{"formula": "ordered Mo₀.₅W₀.₅S₂", "sg": "P-6m2", "case": "substitutional chromium on the molybdenum site (Cr(Mo)), 1 of 4 replaced", "xc": "PBE", "remark": "doubtful: it includes the strain energy of another functional's geometry", "substitution energy [eV]": 0.85}
{"formula": "MnP-type NiSi(1 0 0)", "case": "t_film = 7.7 Å", "xc": "PBEsol", "density of states within about 0.2 eV of the Fermi level [states/eV per atom]": 0.578}
{"formula": "CoNiSi₂", "sg": "Pmc2₁", "xc": "r2SCAN", "remark": "doubtful: it includes the strain energy of another functional's geometry", "formation energy [eV per atom]": -0.45}
{"formula": "ordered Ga₀.₂₅In₀.₇₅As(11-20)", "sg": "R3m", "case": "t_film = 8.6 Å", "xc": "HSE06+D3(BJ)-ATM", "calculated smallest direct gap [eV]": 1.438, "measured": "bulk Ga0.25In0.75As (alloy, F-43m): band gap = 0.57 eV (12 K, band-to-band photoluminescence peak)"}
{"formula": "HfTiSi2", "sg": "Pmc21", "case": "(110) surface, 9.0 Å film", "xc": "LDA", "calculated band gap [eV]": 0.00}
{"formula": "Ta3WN4", "sg": "P-6m2", "case": "Mo substituting for Ta (site 2 of 2), 1 in 12", "xc": "LAK", "density of states within about 0.4 eV of the Fermi level [states/eV per atom]": 0.303}
{"formula": "ordered NiGe₀.₅Si₀.₅(0 0 1)", "sg": "P2₁", "case": "t_film = 13.8 Å", "xc": "PET-OMat-S (machine-learned potential)", "surface energy [J/m²]": 0.68}
{"formula": "AgCuAl", "case": "film, in (100) orientation,, ~8 Å thick", "xc": "PBE", "remark": "doubtful", "density of states within about 0.2 eV of the Fermi level [states/eV per atom]": 0.293}
{"formula": "ZnAl₂O₄ spinel", "sg": "Fd-3m", "case": "neutral zinc vacancy (V(Zn)), 28-atom cell, μi = μi(pure element)", "xc": "MACE-MPA-0 (machine-learned potential)", "formation energy [eV]": 6.23}
{"formula": "m-ZrO₂", "case": "substitutional tantalum on the zirconium site (Ta(Zr)), 25% Ta substitution", "xc": "HSE06", "calculated widest gap near the Fermi level [eV]": 3.898, "calculated gap between filled and empty levels [eV]": 0.603, "net spin moment of the cell [μB]": 1, "largest spin moment on one atom [μB]": 0.306, "measured": "undoped ZrO2 (P21/c): band gap = 5.5 eV"}
{"formula": "NiFe(1 0 0)", "sg": "Pmmn", "case": "t_film = 6.3 Å", "xc": "LDA", "net magnetic moment [μB per atom]": 1.66}
{"formula": "PtNiSi", "sg": "F-43m", "case": "(110) surface, 3.9 Å film", "xc": "LDA", "remark": "doubtful: it includes the strain energy of another functional's geometry", "surface energy [J/m²]": 2.11}